SOGGA gives Ta3MoC4 (space group Pmmm) a density of states within about 0.2 eV of the Fermi level of 0.384 states/eV per atom.
DFT (PBEsol) gives Cs2Pd2CoS4 (space group Fmmm) a bulk modulus of 24 GPa.
HISS predicts that B2 VRu (+3% uniaxial deformation along [111]) has a volume of 13 Å³/atom. When unstrained VRu (Pm-3m) is measured, the volume is 13.50 Å³/atom (diffraction).
DFT (PBEsol) gives Y4PAsBi2 (space group P2/m) a bulk modulus of 72 GPa.
r2SCAN0 gives NaMgBi (space group F-43m) a theoretical band gap of 1.5 eV.
rVV10 gives Sr2CdI6 (space group C2/m) an electron effective mass of 0.33 m_e.
DFT (PBEsol) predicts that CsKCd2As2 (space group P4mm) has an elastic constant C33 of 24.21 GPa, an elastic constant C44 of 8.61 GPa, a Poisson's ratio (Hill average) of 0.248, a longitudinal speed of sound in a polycrystal of 2.783 km/s, a transverse speed of sound in a polycrystal of 1.611 km/s and an elastic Debye temperature of 172.6 K.
PET-OMat-S (machine-learned potential) predicts that LiLuTe2 (space group P3m1) has a bulk modulus of 30 GPa.
PET-MAD-S 1.6+D3(BJ) (machine-learned potential) gives Ga7As6Bi (space group I-4m2) a shear modulus (Hill average) of 38.00 GPa, a Young's modulus (Hill average) of 94.51 GPa, an elastic constant C11 of 115.9 GPa, an elastic constant C12 of 24.48 GPa, an elastic constant C13 of 44.17 GPa and an elastic constant C33 of 95.24 GPa.
DFT (PBEsol) predicts that CaWS4 (space group I41/a) has a theoretical smallest direct gap of 0.823 eV.
DFT (PBEsol) gives InGaTe2 (space group P4/mmm) (at p = 3 GPa) a theoretical band gap of 0.0 eV.
DFT-LDA predicts that Y6P3TeS2 (space group C2/m) has a volume of 22 Å³/atom.
DFT (PBEsol) gives scheelite-type ZrGeO4 (at p = 10 GPa) a shear modulus (Hill average) of 99.23 GPa, a Young's modulus (Hill average) of 264.9 GPa, an elastic constant C11 of 459.1 GPa, an elastic constant C12 of 209.3 GPa and an elastic constant C13 of 171.0 GPa.
r2SCAN meta-GGA predicts that BaBe2P2 (space group I4/mmm) has a lattice constant a of 3.749 Å, a lattice constant c of 12.87 Å, a density of 3.988 g/cm³ and a mean distance to the nearest neighbour of 2.459 Å.
HSE06 hybrid DFT gives BaPdInSn2 (space group I4mm) a volume of 27 Å³/atom.
AM05 gives YGe3 (space group Cmcm) ((010) in-plane biaxial strain of +1.6%) a theoretical band gap of 0.0 eV.
r2SCAN meta-GGA predicts that V2S5 (space group C2/c) (using the Ta2S5 cell parameters) has a theoretical band gap of 0.0 eV.
r2SCAN+SOC predicts that Rb2ThPbS4 (space group P2/m) has a hole mass (harmonic mean over directions) of 0.623 m_e.
r2SCAN+SOC gives Cd3PBrI2 (space group Pm) a volume of 36 Å³/atom.
PET-OMAD-S+D3(BJ) (machine-learned potential) predicts that In3GaAs4 (space group Pmm2) has a volume of 26 Å³/atom.
optB88-vdW predicts that 1T-HfS2 (space group P-3m1) has a volume of 22 Å³/atom.
rVV10 predicts that TeAsCl (space group P63mc) (+2.4% uniaxial strain along [1-100], other dimensions held) has a lowest optical phonon at the zone centre (negative if imaginary) of 25.15 cm⁻¹.
HSE06 hybrid DFT gives WC-type ZrS (space group P-6m2) ((10-10) in-plane biaxial strain of +2%) a lowest optical phonon at the zone centre (negative if imaginary) of 294.7 cm⁻¹.
TASK gives GaHI (space group Immm) a theoretical band gap of 3.0 eV.
AM05 gives B3NP2 (space group Imm2) a hole mass (harmonic mean over directions) of 0.280 m_e.
TASK gives KAlGe (space group P-6m2) (remark: doubtful) a hole mass (harmonic mean over directions) of 0.230 m_e.
MACE-MPA-0 (machine-learned potential) predicts that LuOsSi3 (space group I4mm) (using the LaOsSi3 cell parameters) has a lowest optical phonon at the zone centre (negative if imaginary) of 56.35 cm⁻¹.
HSE06 hybrid DFT gives Hf8Ga2SiGe (space group P422) a volume of 19 Å³/atom.
HSE06 hybrid DFT predicts that GdCuMnGe2 (space group I-4m2) ((100) in-plane biaxial strain of -3.6%) has a density of states within about 0.2 eV of the Fermi level of 0.280 states/eV per atom, a spin polarisation near the Fermi level of -44.22 %, a largest spin moment on one atom of 7.158 μB, an energy relative to the unstrained cell of 30.89 meV/atom and a mean in-plane stress, positive in tension of -8.086 GPa.
MACE-MPA-0 (machine-learned potential) predicts that NbMoNi4Si6 (space group Pm) (remark: doubtful: it relaxed to a cell whose proportions differ from the given one's by over 8%) has a volume of 14 Å³/atom.
DFT (PBEsol) predicts that Sc2InYN4 (space group C2/m) has an electron effective mass of 0.42 m_e.
r2SCAN+rVV10 gives Al3Pt (space group Pm-3m) a volume of 15 Å³/atom.